compound, space group, case, measured, theory, remark, result
orthorhombic PdMn2, No. 63, -, -, r²SCAN, -, stabilisation energy of spiral magnetic order with respect to the lowest-energy collinear order 0.0 meV per magnetic atom; magnitude of the spin-spiral wave vector q 0 ° per nm; angular deviation δθ from collinearity for the nearest twisted spin pair in the magnetic spiral 0.00 °; fractional lowering of the spin-twist energy by competing exchange 15 %
monoclinic CuTa4C, No. 8, -, -, r²SCAN, -, mass density 14.81 g/cc; decomposition energy ΔEd (compound minus competing phases) 57 meV/atom; DOS at the Fermi level 0.57 per eV per atom
monoclinic MgB12H9, No. 12, -, -, HSE06, -, calculated band gap 5.4 eV
rhombohedral Sc2GeSe5, No. 166, -, -, r2SCAN+rVV10, -, V/N 26 Å3/atom
orthorhombic MgCu4O3, No. 71, -, -, r²SCAN, -, E_form -0.9 eV per atom
monoclinic VIn2AsSe6, No. 7, -, -, r2SCAN+rVV10, the magnetic order is undecided, net spin moment 0.2 μB/atom
monoclinic GaBO3 (gallium borate), No. 12, -, -, r²SCAN, -, net spin moment 0.0 μB/atom
tetragonal Bi4Ni4Hf3, No. 121, -, -, r²SCAN, -, mass density 11.53 g/cc; decomposition energy ΔEd (compound minus competing phases) -2 meV/atom; cohesive energy 4.63 eV per atom
orthorhombic Ru4Fe3Cr, No. 25, spin-paired calculation, -, r²SCAN, -, E_form 0.3 eV per atom
tetragonal AgInS2 (AIS), No. 141, -, AgInS2 (R-3m): volume 19.76 Å³/atom (diffraction), r²SCAN, -, V/N 20 Å3/atom
hexagonal Ga3FeO6, No. 187, -, -, r2SCAN+rVV10, -, G 75 GPa; Young's modulus 200 GPa
monoclinic TiYO3, No. 9, -, "TiYO3 (orthorhombic perovskite (GdFeO3 type), Pnma): bulk modulus 163 GPa (295 K, synchrotron powder XRD in diamond-anvil cell)", r2SCAN+U, -, incompressibility 146 GPa